cubic Na₃MgYSe₄ (sodium magnesium yttrium selenide) (P-43m, #215) was studied in LDA (remark: doubtful: it includes the strain energy of another functional's geometry), where its ΔE_f equals -1.09 eV per atom.
Within LDA, tetragonal Cs₃NbO₈ (cesium niobium oxide) (I-42m, #121) (remark: doubtful: it includes the strain energy of another functional's geometry) is found to have a ΔE_f of -1.66 eV per atom.
Within AM05, orthorhombic TiW₆ intermetallic (Fmmm, #69) (remark: doubtful: it includes the strain energy of another functional's geometry) is found to have a ΔE_f of -0.03 eV per atom.
Within PET-MAD-S 1.6 (machine-learned potential), Ga2Al2NP3 (Pm) is found to have a ΔE_f of -0.63 eV per atom.
Within PBE, tetragonal LaY₃Co₄Si₄ (lanthanum yttrium cobalt silicide) (P4mm, #99) is found to have a ΔE_f of -0.74 eV per atom.
hexagonal AgZn intermetallic (P-6m2, #187) was studied in MACE-MPA-0 (machine-learned potential), where its ΔE_f equals -0.05 eV per atom. Experimentally, AgZn (phase not stated) has a formation enthalpy of -14.2 kJ/mol (298 K).
rhombohedral TaVCN (R3m, #160) was studied in PET-MAD-S 1.6 (machine-learned potential), where its ΔE_f equals -0.94 eV per atom.
tetragonal KCeCo₂O₆ (potassium cerium cobalt oxide) (P4/mmm, #123) was studied in PBEsol, where its ΔE_f equals -1.81 eV per atom.
Cd2V2O7 (Fd-3m) was studied in PBEsol, where its ΔE_f equals -1.93 eV per atom.
cubic HfCo₂ intermetallic (Fd-3m, #227) was studied in MACE-MPA-0 (machine-learned potential), where its ΔE_f equals -0.37 eV per atom. As measured, it has a formation enthalpy of -0.408 eV per atom (by direct synthesis calorimetry).
tetragonal Cd₃F₂Br₄ (I4/mmm, #139) was studied in LDA, where its ΔE_f equals -1.32 eV per atom.
Within PET-OMAD-S (machine-learned potential), orthorhombic Sc₂InGaN₄ (scandium indium gallium nitride) (Fmmm, #69) is found to have a ΔE_f of -0.99 eV per atom.
Within PET-OMAD-S (machine-learned potential), Ga2Te3 (R-3m) (remark: doubtful: it includes the strain energy of another functional's geometry) is found to have a ΔE_f of -0.19 eV per atom. In the lab, Ga2Te3 (F-43m) shows a formation enthalpy of -199 kJ/mol (298 K, calorimetry).
Within PBE, NaCl-type lanthanum nitride is found to have a ΔE_f of -1.32 eV per atom. In the lab, LaN (Fm-3m) shows a formation enthalpy of -299.4 kJ/mol, or -1.552 eV/atom (298 K).
Within WC, Sn4GeC3 (P-43m) (remark: doubtful: it includes the strain energy of another functional's geometry) is found to have a ΔE_f of 0.82 eV per atom.
W2Mo2SeTe7 (P3m1) was studied in PET-OMat-S (machine-learned potential) (remark: doubtful: it includes the strain energy of another functional's geometry), where its ΔE_f equals -0.22 eV per atom.
Within PBE, hexagonal TiNbN₂ (titanium niobium nitride) (P-6m2, #187) is found to have a ΔE_f of -1.38 eV per atom.
tetragonal Cu₃Pd₃Sb₂ (copper palladium antimonide) (I-4m2, #119) was studied in PBE (remark: doubtful: it includes the strain energy of another functional's geometry), where its ΔE_f equals -0.13 eV per atom.
Within LDA, zinc aluminate spinel (remark: doubtful: it includes the strain energy of another functional's geometry) is found to have a ΔE_f of -2.96 eV per atom. In the lab, it shows a formation enthalpy of -493.6 kcal/mol, or -3.058 eV/atom (gahnite, 298 K).
Within PBE, trigonal MgZnO₂ (magnesium zinc oxide) (P3m1, #156) (P3m1 site ordering, fraction of unlike pairs = 25%) is found to have a ΔE_f of -2.05 eV per atom.
Within SCAN, tetragonal Bi₂TiAlO₆ (bismuth titanium aluminum oxide) (P4/mmm, #123) (remark: doubtful: it includes the strain energy of another functional's geometry) is found to have a ΔE_f of -2.18 eV per atom.
monoclinic Zr₃WGe₃Si₅ (P2, #3) was studied in PBEsol (remark: doubtful: it includes the strain energy of another functional's geometry), where its ΔE_f equals -0.52 eV per atom.
Within revPBE, tetragonal IrPt₂CuAl₂ intermetallic (P-4m2, #115) is found to have a ΔE_f of -0.28 eV per atom.
Within SevenNet-l3i5 (machine-learned potential), Cu2HgHfS4 (I-42m) is found to have a ΔE_f of -0.61 eV per atom.